Crystal; Symmetry; Functional; Average volume per atom [Å³ per atom]; expt.
thorium plutonium nitride Th2PuN5; C2/c; r2SCAN meta-GGA; 15.3; -
sodium manganese vanadium selenide Na2MnVSe4; P2/m; r2SCAN meta-GGA; 21.2; -
silver mercury technetium fluoride Ag2HgTcF8; P2/m; r2SCAN meta-GGA; 15.8; -
terbium dysprosium silver sulfide TbDyAg2S4; Cmm2; r2SCAN meta-GGA; 21.9; -
CuAgZn6; Pmm2; r2SCAN meta-GGA; 14.0; -
Ba-Mg-Rh-Zn compound BaMgRhZn2; P4/mmm; r2SCAN meta-GGA; 24.0; -
Pd8Sb2P; C2/m; r2SCAN meta-GGA; 16.1; -
lanthanum ruthenium boride LaRu2B2; Fddd; r2SCAN meta-GGA; 15.1; -
ScHfPt4Ge2; Amm2; r2SCAN meta-GGA; 16.6; -
Sc-Ir-In compound Sc8IrIn3; P6_3mc; r2SCAN meta-GGA; 22.4; -
LaScMg6; P4/mmm; r2SCAN meta-GGA; 24.5; -
C12H13BrO2; C2; r2SCAN+rVV10; 9.5; -
Cu-Ga-Al compound Cu12GaAl3; P4/mmm; r2SCAN meta-GGA; 12.1; -
calcium nickel phosphide Ca2Ni7P4; Pmn2_1; r2SCAN meta-GGA; 13.2; volume 13.61 Å³/atom (diffraction)
Ti-Co-Ru-Sn compound TiCoRuSn; F-43m; r2SCAN meta-GGA; 14.8; -
K2Tm(CO3)(PO4); P2_1/m; r2SCAN meta-GGA; 16.4; -
Mn2Pd5Au5; C2/m; r2SCAN meta-GGA; 15.9; -
K2CuGeBr5; Cmc2_1; r2SCAN+rVV10; 28.6; -
Dy2O3; R-3c; r2SCAN meta-GGA; 14.5; Dy2O3 (Ia-3): volume 15.01 Å³/atom (diffraction)
CrSb2F12; P-1; r2SCAN+U+rVV10; 13.1; -
Zr-V-Ir compound Zr2V3Ir; P6_3/mmc; r2SCAN meta-GGA; 16.5; -
Y-Ir-Al compound Y2IrAl3; P6_3/mmc; r2SCAN meta-GGA; 19.1; -
Ag2As2O7; Fd-3m; r2SCAN meta-GGA; 10.4; -
rhodium tin silicide Rh2SnSi; Pmmn; r2SCAN meta-GGA; 16.4; -